Calculated properties

LDA gives a Bi atom occupying a vanadium lattice site in S4VW in No. 187 (on 1 of 4 sublattice sites) a density of states N(E) averaged over approximately EF ± 0.4 eV of 0.359 states/eV per atom, a net spin magnetization integrated over the cell of 0.004 μB and a maximum site-projected spin moment of 0.001 μB.

PBEsol gives a N atom occupying an O lattice site (site 3 of 5) in HfNb3O8 in No. 71 (on 1 of 16 sublattice sites) a density of states N(E) averaged over approximately EF ± 0.4 eV of 0.232 states/eV per atom.

rev-vdW-DF2 gives Bi2GeSe2Te2 in No. 160 an atomic volume of 29.9 A^3/atom.

HSE06 predicts that the (001) surface of diamond cubic Si in Fd-3m (4.1 Å film, hydrogen-capped) has a calculated Eg of 3.02 eV. Experimentally, bulk Si (Fd-3m) has a band gap of 1.1 eV (bulk).

PBEsol gives Ta substituting for V in rutile VO2 in P42/mnm (1 in 8) a density of states N(E) averaged over approximately EF ± 0.4 eV of 0.467 states/eV per atom, a spin polarization ratio near the Fermi energy of 76.35 %, a net spin magnetization integrated over the cell of 7.982 μB and a maximum site-projected spin moment of 1.205 μB.

PBE predicts that a Zn atom occupying a Cu lattice site in AlCuTi in No. 156 (with 11.1% zinc) has a cell parameter a of 2.775 angstrom, a lattice parameter c of 6.786 angstrom, a ⟨dNN⟩ (dopant site, 12-fold coordination) of 2.772 angstrom and a ΔV_atom/V_atom of 0.576 %.

PBEsol predicts that InGaSb2 in P3m1 has an atomic volume of 31.4 A^3/atom.

LDA gives a C atom occupying a N lattice site in AlAsGaN in No. 25 (with 25% carbon) a density of states N(E) averaged over approximately EF ± 0.4 eV of 0.186 states/eV per atom.

MACE-MPA-0 (machine-learned potential) gives AlGaIn2Sb4 in No. 156 an atomic volume of 32.9 A^3/atom.

HSE06@PBE gives a (110) slab of thortveitite-type yttrium disilicate (slab thickness = 16.3 Å) a calculated Eg of 5.89 eV.

PBE predicts that the (010) surface of CoFe in Amm2 (6.0 Å film) has a net magnetic moment μ of 2.25 μ_B/atom.

r2SCAN gives Al2As5Ga2In in No. 8 (remark: doubtful: it includes the strain energy of another functional's geometry) a heat of formation of -0.50 eV atom⁻¹.

PBE gives a (010) slab of AgAl2Cu in No. 8 (slab thickness = 4.4 Å) a mean NN distance of 2.562 angstrom, a film thickness (nucleus to nucleus) of 3.117 angstrom and a shortest interatomic contact of 2.473 angstrom.

PET-OMat-S (machine-learned potential) gives a neutral Au-on-Pt antisite (next to 12 Pt) in AuPt7 in No. 225 (32-atom supercell, Au-rich conditions) an energy of formation of 0.30 eV.

PBEsol gives a neutral Ga vacancy in GaSb (gallium antimonide) in No. 156 (36-atom supercell, Sb-rich conditions) (remark: doubtful) an energy of formation of 1.60 eV.

PBE+D3 predicts that a 2D form of Bi2Sb2Se3Te3 in No. 8 (1L) (remark: doubtful) has a CBM effective mass of 0.12 mₑ.

HSE06@PBE predicts that a neutral O vacancy in alpha-quartz germanium dioxide in No. 154 (27 atoms per supercell) has a calculated largest gap near EF of 4.975 eV and a calculated HOMO-LUMO gap of 4.975 eV. In experiments on undoped GeO2 (hexagonal, quartz type, P3121), the band gap is 6.6 eV.

r2SCAN predicts that a neutral In-on-Ga antisite in a sheet of GaInSe2 (48 atoms per supercell) (remark: doubtful) has an IP of 5.52 eV.

PBE gives a (010) slab of H-lanthanum borate in No. 11 (slab thickness = 10.3 Å) an IP of 6.42 eV.

PBEsol predicts that a neutral Sn vacancy (next to 4 Sn) in GeSn in No. 156 (32 atoms per supercell) has a density of states N(E) averaged over approximately EF ± 0.4 eV of 0.272 states/eV per atom.

LDA predicts that a sheet of CdInAlS4 in R3m (1 layer) (remark: doubtful) has an IP of 5.50 eV.

revPBE+D3(BJ) predicts that a (11-20) slab of Al3As2In2P3 in No. 160 (slab thickness = 8.1 Å) has an IP of 5.26 eV.

MACE-MPA-0 (machine-learned potential) gives a (110) slab of rock-salt magnesium sulfide (slab thickness = 9.2 Å) a surface formation energy of 0.84 J m-2.

PBEsol predicts that C14 Mg2Sr has an atomic volume of 30.4 A^3/atom. As measured, it has a volume of 31.40 Å³/atom (diffraction).